First-principles data

AlGa₄NAs₄ [R3m] / MACE-MPA-0 (machine-learned potential) / E_form: -0.3 eV atom⁻¹
corundum V2O3 [R-3c] / MGGAC / magnetic moment per atom: 0.8 μB per atom
GaI [C2/m] / M08-SO (remark: doubtful) / calculated band-gap energy: 2.5 eV
HfAg₂Cs₂Se₂S₂ [C2] / DFT-r2SCAN / direction-averaged hole mass m_h (harmonic mean): 0.871 m₀ / highest phonon frequency at q = 0 for the cell used in the calculation: 356.1 cm^-1 / alloy formation enthalpy from the C222 parent compounds Cs₂Ag₂HfSe₄ and Cs₂Ag₂HfS₄: 1.034 meV per atom
InHI [Immm] / PET-MAD-S 1.6 (machine-learned potential) / V/N: 32 Å³/atom
AgRbSe [P4/nmm] / DFT-r2SCAN / highest phonon frequency at q = 0 for the cell used in the calculation: 138.9 cm^-1
Ti₃ZrSi₂Ge₂ [Pm] / r²SCAN+D3(BJ) / DOS within ~0.2 eV of E_F: 0.349 states/eV per atom
RhNa₂ [Fm3̄m], under 1 GPa / DFT-PBEsol / DOS within ~0.2 eV of E_F: 1.962 states/eV per atom / average v_F: 1.315 10⁵ m/s / spin polarization near the Fermi level: -49.47 % / maximum local spin moment: 0.371 μ_B
Au₂RbCsO₄ [Amm2] / DFT-PBEsol / average electron effective mass: 1.67 m₀
Fe₂Pt₅Mn [I4/mmm] / DFT-r2SCAN (remark: not the ground state) / magnetic moment per atom: 1.6 μB per atom
YPb2 [Cmcm], +1.5% biaxial strain in the (100) plane / DFT-r2SCAN (remark: without LO-TO splitting) / highest Γ-point phonon frequency: 146 cm^-1
MgTe [Fm3̄m], under 0.5 GPa / DFT-r2SCAN / lattice thermal conductivity at 300 K, averaged over x, y and z: 5.543 W/(m K) / average lattice thermal conductivity of the isotopically pure crystal at 300 K: 5.644 W/(m K)
Hf4Zr [I4/m] / DFT-r2SCAN / ab-plane electron-phonon resistivity at 300 K: 43.92 uOhm cm / c-axis resistivity due to electron-phonon scattering at 300 K: 56.09 uOhm cm / electron-phonon interaction constant lambda: 0.978 / electron mean free path at 300 K: 2.080 nm
V₂Hf₂N₃ [I4/mmm] / DFT-HSE06 (remark: doubtful: it includes the strain energy of another functional's geometry) / E_form: -1.3 eV atom⁻¹
NaScAg2Cl6 [R3], +1.5% biaxial strain in the (0001) plane / DFT-PBEsol (remark: without LO-TO splitting) / highest Γ-point phonon frequency: 279 cm^-1
GaBP2 [Cm] / DFT-PBEsol / direction-averaged hole mass m_h (harmonic mean): 0.336 m₀ / Voigt–Reuss–Hill shear modulus: 82.18 GPa / Young's modulus E in the Hill approximation: 199.1 GPa / highest phonon frequency at q = 0 for the cell used in the calculation: 710.8 cm^-1 / alloy formation enthalpy from the P63mc parent compounds BP and GaP: 218.7 meV per atom / ν_H: 0.211
Al₂GaN₃ [I4̄m2], under 6 GPa / RS-DDH / calculated lowest direct bandgap: 5.203 eV [observed: Al2GaN3 (alloy, P63mc): band gap 4.87 eV (film, optical transmittance and reflectance)]
LaAcK₂S₄ [P2/m] / MACE-MPA-0 (machine-learned potential) / E_form: -1.9 eV atom⁻¹
B19 TiPd [Pmma], +1.12% shear strain between [001] and [100] / DFT (LDA) / DOS within ~0.2 eV of E_F: 1.195 states/eV per atom / average v_F: 2.910 10⁵ m/s
Cu₂InYO₄ [R3̄m], periodic 1/1 multilayer / GW (G0W0@PBEsol) / calculated band-gap energy: 1.7 eV
Zn₂Hg₂MgSe₅ [I4̄m2] / PET-OMAD-S (machine-learned potential) / wavenumber of the lowest-lying optical phonon at the Brillouin zone centre (negative if imaginary): 20.94 cm^-1 / lattice thermal conductivity at 300 K, averaged over x, y and z: 1.228 W/(m K) / lattice thermal conductivity perpendicular to the c axis at 300 K: 1.509 W/(m K) / average lattice thermal conductivity of the isotopically pure crystal at 300 K: 1.244 W/(m K)
Hg₃CdMgTe₅ [R3m] / DFT-r2SCAN (remark: without LO-TO splitting) / highest Γ-point phonon frequency: 255 cm^-1
TlScGeBr₆ [P312] / DFT-HSE06 / calculated band-gap energy: 3.6 eV
Ta4W [R-3m], -3% uniaxial strain along [11-20] / DFT-PBEsol / wavenumber of the lowest-lying optical phonon at the Brillouin zone centre (negative if imaginary): 129.2 cm^-1
Zn₃Cd₃S₂Se₄ [P3m1], ε_[11̄00] = +1.6%, uniaxial / DFT-r2SCAN / V/N: 25 Å³/atom
GaZnLa [P6₃/mmc] / DFT-PBEsol / E_form: -0.5 eV atom⁻¹
BiSrRbBr₆ [P312] / optPBE-vdW / single-crystal elastic constant C33: 13.49 GPa / single-crystal elastic constant C44: 5.36 GPa / ν_H: 0.358 / aggregate compressional wave velocity V_P: 2.227 km s⁻¹ / polycrystalline transverse sound velocity: 1.048 km s⁻¹ / θ_D from the mean sound velocity: 101.5 K
Sr₂OTe [P4/nmm] / DFT-r2SCAN (remark: without LO-TO splitting) / highest Γ-point phonon frequency: 397 cm^-1
Sr₃BaO₄ [Pm3̄m] / DFT-r2SCAN / V/N: 18 Å³/atom
Mo₂HfN [Cmmm] / r²SCAN-L / E_form: -0.5 eV atom⁻¹
ScSI [R3̄m] / optB88-vdW / average electron effective mass: 2.16 m₀
InGa2BSb3P [Cm], +2% biaxial strain in the (010) plane, other dimensions held / r²SCAN+D3(BJ)-ATM / elastic strain energy: 9.088 meV per atom / average in-plane stress (tensile positive): 2.753 GPa